CoMnF4 [Cm]
functional: r2SCAN+U
magnetic moment per atom: 0.00 μB per atom

cesium calcium vanadium chloride Cs2CaVCl6 [Fm-3m, #225]
functional: DFT-PBE
formation enthalpy: -1.93 eV per atom

Cs2NaLuCl6 double perovskite [Fm-3m]
functional: PBE0
calculated direct gap E_g^dir: 7.46 eV
mass per unit volume: 3.60 g cm⁻³
signed distance to the hull of all other phases (positive above): -23 meV atom⁻¹

ordered Ba0.5Sr0.5Fe2O4 [P312, #149]
functional: r2SCAN+U
maximum atomic magnetic moment μ_max: 3.64 μ_B
magnetic polarization J: 0.00 T
FM stabilisation energy against the most favourable competing order: -360 meV per magnetic atom

OsSbS [P2_1/c, #14]
functional: DFT-r2SCAN
modulus of rigidity: 108 GPa
Young's modulus: 265 GPa

BiON3 [P4/nmm, #129]
functional: r2SCANh
formation enthalpy: -0.01 eV per atom

EuZrB2O6 [R-3c, #167]
functional: DFT-HSE06
electronic band gap at the HSE06 level: 2.78 eV

intermetallic YAuSn [P6_3mc, #186]
functional: DFT-PBE
average volume per atom: 23.9 Å3/atom
experiment: volume 22.87 Å³/atom (diffraction)

MgHAsO4 [Pm, #6]
functional: DFT-r2SCAN
mass per unit volume: 4.52 g cm⁻³
signed distance to the hull of all other phases (positive above): 107 meV atom⁻¹
crystal binding energy relative to isolated atoms: 4.35 eV per atom

intermetallic K2Pt2In [P4/mbm, #127]
functional: DFT-r2SCAN
average volume per atom: 25.6 Å3/atom

YHfF7 [P21]
functional: DFT-r2SCAN
formation enthalpy: -4.25 eV per atom

TlPO3 [Pnma]
functional: r2SCAN+rVV10
modulus of rigidity: 15 GPa
Young's modulus: 38 GPa

ordered Cs0.2K0.8Cl [Pmmn, #59]
functional: r2SCAN+rVV10
average volume per atom: 32.5 Å3/atom

scandium platinum boride ScPt2B [P6_222, #180]
functional: DFT-PBE
formation enthalpy: -0.93 eV per atom

rubidium auride [Pm-3m, #221]
functional: DFT-PBE
average volume per atom: 36.9 Å3/atom
experiment: volume 34.41 Å³/atom (293 K, diffraction)

manganese iron cobalt silicide Mn3Fe4Co2Si3 [Imm2, #44]
functional: DFT-PBE
maximum atomic magnetic moment μ_max: 2.52 μ_B
magnetic polarization J: 0.98 T
Fermi-level spin polarization magnitude: 100 %
FM stabilisation energy against the most favourable competing order: 33 meV per magnetic atom

lanthanum scandium silicide LaScSi [I4/mmm, #139]
functional: DFT-r2SCAN
average volume per atom: 25.7 Å3/atom

ZnLi2SiS4 [I-4, #82], gap: HSE06, wavelength: 1030, thickness: 500
functional: an independent-particle absorption spectrum (r2SCAN+rVV10, shifted to HSE06's gap)
calculated absorption onset relative to the band gap: 0.66 eV
polarization anisotropy of the absorption onset: 0.05 eV
α at λ = 1030 nm: 0.00 per μm
maximum theoretical power conversion efficiency (PCE) of a solar absorber layer 500 nm thick: 0.0 %
refractive index at 1030 nm: 2.14
birefringence at 1030 nm: 0.015

beta-sodium azide
functional: DFT-PBE
formation enthalpy: -0.07 eV per atom
experiment: formation enthalpy 21.25 kJ/mol, or 0.05506 eV/atom (298 K)

Tl2MnSnTe4 [I-42m]
functional: r2SCAN+rVV10
modulus of rigidity: 15 GPa
Young's modulus: 37 GPa

thiospinel Ti2CuS4 [Fd-3m, #227]
functional: DFT-r2SCAN
maximum atomic magnetic moment μ_max: 0.31 μ_B
magnetic polarization J: 0.07 T
Fermi-level spin polarization magnitude: 55 %
FM stabilisation energy against the most favourable competing order: 7 meV per magnetic atom

GdOI [Pmmn]
functional: r2SCAN+rVV10
average volume per atom: 27.5 Å3/atom

vacancy-ordered double perovskite Cs2TeBr6 [Fm-3m]
functional: DFT-r2SCAN
average volume per atom: 37.7 Å3/atom
experiment: volume 35.71 Å³/atom (diffraction)

KBrO3 [R3m]
functional: r2SCAN+rVV10
mass per unit volume: 3.42 g cm⁻³
signed distance to the hull of all other phases (positive above): 115 meV atom⁻¹
crystal binding energy relative to isolated atoms: 2.91 eV per atom
experiment: density 3270 kg/m³, or 3.27 g/cm³ (291 K)

rubidium sodium molybdenum arsenide RbNa2Mo3As3 [P2_1/m, #11], no spin
functional: DFT-r2SCAN
average volume per atom: 25.3 Å3/atom

CoGeTe [P21/c]
functional: DFT-PBE
magnetic moment per atom: 0.00 μB per atom

ordered Na0.5Li0.5BO2 [P2_1, #4]
functional: DFT-r2SCAN
formation enthalpy: -2.43 eV per atom

VNiB3 [Cmcm]
functional: DFT-r2SCAN
formation enthalpy: -0.57 eV per atom

cesium nickel silver oxide Cs4NiAg2O2 [P4_2/mmc, #131]
functional: DFT-PBE
magnetic moment per atom: 0.22 μB per atom

hexagonal GST-124
functional: vdW-DF3-opt2
magnetic moment per atom: 0.00 μB per atom

Ti2VO5 [C2/c]
functional: r2SCAN+U
mass per unit volume: 4.40 g cm⁻³
signed distance to the hull of all other phases (positive above): 11 meV atom⁻¹

sodium orthotitanate [P-1, #2]
functional: DFT-PBE
average volume per atom: 14.5 Å3/atom